Calculated properties

1. CsIO₃ (Pmn2₁): MACE-MPA-0 (machine-learned potential) cell volume per atom 22.1 Å3/atom [experiment: CsIO3 (R3m): volume = 20.37 Å³/atom (296 K, diffraction)]
2. Y2RhSn (P21/m): TM calculated band gap Eg 0.00 eV
3. L12 ScIr3 (Pm-3m), neutral Sc vacancy, 32-atom cell, Sc-rich: SG4 (remark: doubtful: it includes the strain energy of another functional's geometry) formation energy 5.27 eV
4. C16 Al₂Cu, Ni_Al, 6.25% Ni doping: r2SCAN unit cell dimension a 6.018 Å, unit cell dimension c 4.679 Å, ⟨d⟩ from the doped site to its 15 NNs 2.857 Å, change in average atomic volume -1.915 %